Computed values

Within DFT-HSE06, the (001) surface of BaZnCl4 [Pbcn] (6.8 Å film) is found to have an electron affinity of 2.6 eV.
A bromine dopant on an oxygen site (site 1 of 3) in moganite (SiO2) (1 in 24) was studied in DFT-r2SCAN, where its net spin moment of the cell equals 1 μB and its largest spin moment on one atom equals 0.138 μB.
A film, in (001) orientation, of HfCrP (about 8 Å thick, with Fe for the outermost Hf) was studied in DFT (LDA) (remark: doubtful), where its work function equals 4.9 eV.
the tetragonal WPd2Ag(110) surface [No. 123] (3.9 Å film) was studied in DFT-PBEsol, where its density of states within about 0.2 eV of the Fermi level equals 0.781 states/eV per atom.
Within DFT-PBEsol, an iron dopant on a nickel site in tetragonal TbNiBC [No. 129] (1 in 8) is found to have a density of states within about 0.4 eV of the Fermi level of 1.579 states/eV per atom, a spin polarisation near the Fermi level of -83.89 %, a net spin moment of the cell of 49.45 μB and a largest spin moment on one atom of 5.997 μB.
The (001) surface of Ge2Si3 [C2/c] (9.3 Å film, hydrogen-capped) was studied in DFT-PBEsol, where its electron affinity equals 3.5 eV.
Within DFT-r2SCAN, tetragonal Rh3NiGa2 [No. 123] is found to have a density of states within about 0.4 eV of the Fermi level of 0.513 states/eV per atom, a spin polarisation near the Fermi level of -51.56 % and a largest spin moment on one atom of 1.029 μB.
monoclinic ordered Zn1.5Hg0.5V2O7 [No. 5] was studied in DFT-HSE06, where its computed band gap equals 3.4 eV.
tetragonal Ag4Si [No. 114] was studied in DFT-PBEsol, where its lowest optical phonon at the zone centre (negative if imaginary) equals 45.59 cm⁻¹.
Within DFT (LDA), a neutral arsenic self-interstitial in tetragonal Sr5Si2As [No. 140] (32-atom cell) is found to have a density of states within about 0.4 eV of the Fermi level of 0.321 states/eV per atom.
Neutral selenium on the sulfur site (next to 4 Cd) in trigonal Cd3Zn3S2Se4 [No. 156] (48-atom cell) was studied in DD-RSH-CAM, where its computed widest gap near the Fermi level equals 2.261 eV and its computed gap between filled and empty levels equals 2.261 eV.
Within DFT-PBEsol, triclinic Lu4Zr3O12 [No. 1] is found to have a mean electronic relative permittivity of 4.728 and a long-wavelength refractive index (mean over directions) of 2.174.
Within HSE06+D3, monoclinic LiH3O2 [No. 12] is found to have a lattice constant a of 7.269 Å, a lattice constant b of 8.193 Å, a lattice constant c of 3.114 Å, a density of 1.597 g/cm³, a mean distance to the nearest neighbour of 1.147 Å and a β of the conventional cell of 109.8 °. Measurements on it find a = 7.37, b = 8.26, c = 3.19 Å (diffraction, on the paper's own axes) and a density of 1.51 g/cm³ (monoclinic).
Within MACE-MPA-0 (machine-learned potential), a neutral In-on-Ag antisite in Au2AgIn2Sn [P-4m2] (24-atom cell, from the pure elements) is found to have a formation energy of -0.5 eV.
Within GW (G0W0 from r2SCAN), monoclinic ordered Mg0.5Cd0.25Zn0.25Se [No. 8] is found to have a computed band gap of 2.6 eV.
monoclinic Ga2AlB2As5 [No. 8] was studied in DFT-HSE06, where its computed widest gap near the Fermi level equals 1.151 eV and its computed gap between filled and empty levels equals 1.151 eV.